With r²SCAN+SOC, we obtain for the (110) face of fcc thorium (thickness t = 7.0 Å) a work function of 3.20 eV. Measurements on Th (Fm-3m) find a work function of 3.4 eV (Richardson-Dushman fit, thermionic emission). With PBE, we obtain for the (110) face of NiCu2Al (F-43m) (thickness t = 4.0 Å) a work function of 4.59 eV. Calculations on the (001) face of epsilon-iron monosilicide (thickness t = 11.2 Å) with PBE (remark: doubtful) yield a work function of 4.56 eV. With PBE, we obtain for an ultrathin sheet of TaMoSe4 a work function of 5.41 eV. With r²SCAN+rVV10, we obtain for the (10-10) face of hexagonal close-packed nickel (thickness t = 8.5 Å) a work function of 4.86 eV. As measured, Ni (A1 (fcc), Fm-3m) has a work function of 5.01 eV (photoelectric emission). Calculations on a sheet of Ti3SnSe8 with PBE (remark: doubtful) yield a work function of 5.31 eV. Calculations on the (100) surface of Cr2PAs (Pmn21) (9.3 Å film) with PBEsol (remark: doubtful) yield a work function of 4.53 eV. Calculations on the (110) face of inverse Heusler Mn2RuSi (F-43m) (thickness t = 4.1 Å) with PBE yield a work function of 4.30 eV. Calculations on a (100) film of SnGeO4 (about 10 Å thick ({110} on the underlying tetragonal axes), with Te for the outermost O) with LDA yield a work function of 4.86 eV. Calculations on the (100) surface of MnP-type PdSi (Pnma) (11.1 Å film) with PBE yield a work function of 4.82 eV. With PBEsol, we obtain for the (010) face of FeCoB2 (Pmc2_1) (thickness t = 11.7 Å) a work function of 4.77 eV. With PBEsol, we obtain for the (110) surface of Mn2IrGe (F-43m) (6.2 Å film) a work function of 4.67 eV. With optB88-vdW, we obtain for the (110) face of RuGe (Pm-3m) (thickness t = 12.7 Å) a work function of 5.08 eV. With vdW-DF-cx, we obtain for an ultrathin sheet of carbon (R-3m) (3L) (remark: doubtful) a work function of 4.51 eV. Measurements on C (graphene, P63/mmc) find a work function of 4.6 eV (monolayer). Calculations on the (010) face of Sn2GeSi (Cm) (thickness t = 5.5 Å) with LDA yield a work function of 4.47 eV. Calculations on a thin (110)-oriented layer of NiW (with a thickness of about 9 Å) with PBE yield a work function of 4.39 eV.